We ran HSE06@PBE on CuPt-ordered Ga2PAs (space group R3m) (+3% uniaxial strain along [0001], other dimensions held) and found that its calculated band gap is 1.13 eV. As measured, unstrained Ga2PAs (alloy, F-43m) has a band gap of 2.0 eV (300 K).
When Zn4InGaO7 (space group P63/mmc) is calculated with DFT-r2SCAN, the calculated band gap is 1.54 eV. When Zn4InGaO7 (amorphous) is measured, the optical gap is 2.85 eV (298 K, nominal target composition, film Zn content differs, Tauc plot).
When Al2GaPAs2 (space group P3m1, No. 156) (at 1.5 GPa) is calculated with HSE06@PBE, the calculated band gap is 1.93 eV.
When perovskite-type NbRbO3 (space group Amm2, No. 38) is calculated with PW91, the calculated band gap is 2.61 eV.
When layered hexagonal AlN (under biaxial strain of -0.75% in the (10-10) plane) is calculated with HSE06@PBE, the calculated band gap is 4.60 eV. Measurements on unstrained AlN (2H, P63mc) find a band gap of 6.2 eV (direct).
We ran rev-vdW-DF2 on HfSiC2 (space group R3m, No. 160) and found that its calculated band gap is 1.27 eV.
We ran DFT-PBE on ZrHfGe2O8 (space group Pmm2, No. 25) (at 7.5 GPa) and found that its calculated band gap is 1.36 eV.
We ran DFT-r2SCAN on NbTi3C4 (space group P-43m, No. 215) and found that its calculated band gap is 0.00 eV.